Simulation summary

PBEsol run on Sc3Zr in P-6m2, (11-20) surface, 6.5 Å film finished: work function = 3.12 eV
TM run on Pt in Fm-3m finished: volume = 15.1 Å³/atom [measured: volume 15.08 Å³/atom (diffraction)]